Formula & Space group & System & measured & Functional & Remark & Result \\
\hline
Ta$_{5}$V$_{2}$ & R-3m & - & - & SCAN & - & density of states within about 0.2 eV of the Fermi energy 1.450 states/eV per atom \\
Ag$_{2}$S$_{3}$ & R-3m & at a pressure of 5 GPa & - & SOGGA & - & density of states within about 0.2 eV of the Fermi energy 0.423 states/eV per atom \\
H$_{6}$K$_{2}$NiPd & P-3m1 & - & - & TPSS & - & density of states within about 0.2 eV of the Fermi energy 0.067 states/eV per atom \\
Ag$_{2}$Al$_{4}$Cu & R3m & -3% equibiaxial strain in (0001) & - & DFT-PBEsol & - & density of states within about 0.2 eV of the Fermi energy 0.287 states/eV per atom; mean in-plane stress (negative in compression) -5.450 GPa \\
SnTi$_{2}$W$_{3}$ & Cmmm & - & - & DFT-PBEsol & - & density of states within about 0.2 eV of the Fermi energy 0.959 states/eV per atom \\
RhCo2Ru2Al5 & P4/mmm & - & - & DFT-r2SCAN & doubtful & density of states within about 0.2 eV of the Fermi energy 0.403 states/eV per atom \\
AsPdRh & P-62m & -2% uniaxial strain parallel to [0001] & - & DFT-r2SCAN & - & density of states within about 0.2 eV of the Fermi energy 0.266 states/eV per atom; energy relative to the unstrained structure 2.375 meV per atom; longitudinal stress in uniaxial tension (+) or compression (−) -2.320 GPa \\
Pd$_{3}$S$_{5}$Se & R3 & - & - & r2SCAN+rVV10 & - & density of states within about 0.2 eV of the Fermi energy 0.290 states/eV per atom \\
TiV2Mo & Fm-3m & - & - & MS0 & - & density of states within about 0.2 eV of the Fermi energy 1.808 states/eV per atom; average v$_{F}$ 3.540 10⁵ m/s \\
Ce$_{4}$CuIn$_{3}$ & P4/mmm & - & - & DFT-r2SCAN & - & density of states within about 0.2 eV of the Fermi energy 2.457 states/eV per atom \\
Fe$_{5}$Hf & F-43m & - & - & DFT-PBEsol & - & density of states within about 0.2 eV of the Fermi energy 0.889 states/eV per atom; degree of spin polarisation around E$_{F}$ -22.65 %; polycrystalline shear modulus in the Voigt-Reuss-Hill approximation 89.95 GPa; Young's modulus (Voigt–Reuss–Hill average) 232.9 GPa; elastic stiffness constant C$_{11}$ 290.8 GPa; elastic stiffness constant C$_{12}$ 138.2 GPa \\
AlCo$_{2}$Nd$_{2}$ & Immm & at a pressure of 10 GPa & - & DFT-PBEsol & doubtful: the average over energy may be far from the value at the Fermi level itself, and can even change the other way & density of states within about 0.2 eV of the Fermi energy 2.855 states/eV per atom \\
SnTe$_{3}$ & P4/nmm & - & - & SG4 & doubtful & density of states within about 0.2 eV of the Fermi energy 0.461 states/eV per atom \\
MnPRb & P4/nmm & - & ordered moment 3.87 μB (powder, for Mn, 12.5 K, neutron diffraction) & DFT (LDA) & doubtful: this method may have relaxed the cell to another structure than the given one & density of states within about 0.2 eV of the Fermi energy 1.217 states/eV per atom; maximum spin magnetic moment on a single atom 0.926 μB; magnetocrystalline anisotropy energy E$_{MCA}$ (positive favors an easy axis) 0.006 meV per atom; magneto-crystalline anisotropy energy (MAE) per volume (positive values favour an easy axis) 0.035 MJ/m³; orbital moment of the most magnetic element 0.006 μB \\
PbPd$_{5}$Sb & P4/mmm & - & - & DFT-r2SCAN & - & density of states within about 0.2 eV of the Fermi energy 0.415 states/eV per atom \\
CGeZr$_{2}$ MAX phase & - & +0.75% equibiaxial strain in (0001) & - & mTASK & - & density of states within about 0.2 eV of the Fermi energy 0.342 states/eV per atom \\
Re$_{2}$SSe$_{3}$ & P3m1 & - & - & r2SCAN+D3(BJ) & - & density of states within about 0.2 eV of the Fermi energy 0.939 states/eV per atom \\
ReTe$_{2}$ & P-6m2 & - & - & DFT (LDA) & - & density of states within about 0.2 eV of the Fermi energy 0.738 states/eV per atom \\
Fe$_{2}$NiSn & P4/mmm & - & - & LDA+SOC & - & density of states within about 0.2 eV of the Fermi energy 0.816 states/eV per atom; maximum spin magnetic moment on a single atom 2.281 μB; magnitude of the largest atomic orbital magnetic moment 0.067 μB \\
PPd$_{3}$Pt & C2/m & +2% equibiaxial strain in (001) & - & DFT-r2SCAN & - & density of states within about 0.2 eV of the Fermi energy 0.418 states/eV per atom; energy relative to the unstrained structure 12.11 meV per atom; mean in-plane stress (negative in compression) 6.111 GPa \\
Al$_{2}$In$_{3}$P$_{5}$ & C2/m & +2.4% biaxial (001) strain at constant perpendicular cell length & - & DFT-PBEsol & - & density of states within about 0.2 eV of the Fermi energy 0.471 states/eV per atom; energy relative to the unstrained structure 13.02 meV per atom; mean in-plane stress (negative in compression) 4.402 GPa \\
MnOs$_{4}$V$_{5}$ & P4/mmm & - & - & DFT-HSE06 & - & density of states within about 0.2 eV of the Fermi energy 0.917 states/eV per atom \\
Mn$_{4}$SSe$_{2}$Te & I-42m & - & - & DFT-PBEsol & not the ground state & density of states within about 0.2 eV of the Fermi energy 0.579 states/eV per atom; degree of spin polarisation around E$_{F}$ -44.59 %; maximum spin magnetic moment on a single atom 4.241 μB \\
Co$_{2}$MnNi$_{4}$Pt & P4/mmm & - & - & DFT-HSE06 & - & density of states within about 0.2 eV of the Fermi energy 0.375 states/eV per atom; degree of spin polarisation around E$_{F}$ -47.94 %; maximum spin magnetic moment on a single atom 3.784 μB \\
SiV & Fm-3m & - & - & DFT-PBEsol & - & density of states within about 0.2 eV of the Fermi energy 0.980 states/eV per atom; average v$_{F}$ 3.587 10⁵ m/s; total-energy difference E − E_P213 491.3 meV per atom \\
Ge$_{2}$RuV$_{5}$ & P-4m2 & -1.6% uniaxial strain parallel to [100] & - & AM05 & - & density of states within about 0.2 eV of the Fermi energy 0.561 states/eV per atom \\
La4Au3Zn & Pmm2 & - & - & DFT-PBEsol & - & density of states within about 0.2 eV of the Fermi energy 0.902 states/eV per atom; polycrystalline shear modulus in the Voigt-Reuss-Hill approximation 13.09 GPa; Young's modulus (Voigt–Reuss–Hill average) 36.81 GPa; Poisson's ratio from the Hill-averaged bulk and shear moduli 0.406; longitudinal sound velocity v$_{l}$ (polycrystalline) 2.947 km/s; polycrystalline transverse sound velocity 1.174 km/s \\
Al$_{2}$MgSiZn & I4mm & +3% uniaxial strain parallel to [110] & - & LDA (VWN) & - & density of states within about 0.2 eV of the Fermi energy 0.333 states/eV per atom \\
cubic ZrCuF6 & Fm-3m & - & - & DFT (LDA) & doubtful: the average over energy may be far from the value at the Fermi level itself, and can even change the other way & density of states within about 0.2 eV of the Fermi energy 0.495 states/eV per atom \\
VW & Pm-3m & - & - & DFT-r2SCAN & - & density of states within about 0.2 eV of the Fermi energy 0.819 states/eV per atom; average v$_{F}$ 5.782 10⁵ m/s; polycrystalline shear modulus in the Voigt-Reuss-Hill approximation 53.83 GPa; Young's modulus (Voigt–Reuss–Hill average) 151.0 GPa; total-energy difference E − E_Cmmm -9.56 meV per atom; Poisson's ratio from the Hill-averaged bulk and shear moduli 0.403 \\
Ca2HfNb3Ir4 & C222 & - & - & HSEsol & - & density of states within about 0.2 eV of the Fermi energy 0.277 states/eV per atom \\
AuGaZr & P6$_{3}$/mmc & - & - & OFR2 & - & density of states within about 0.2 eV of the Fermi energy 0.718 states/eV per atom \\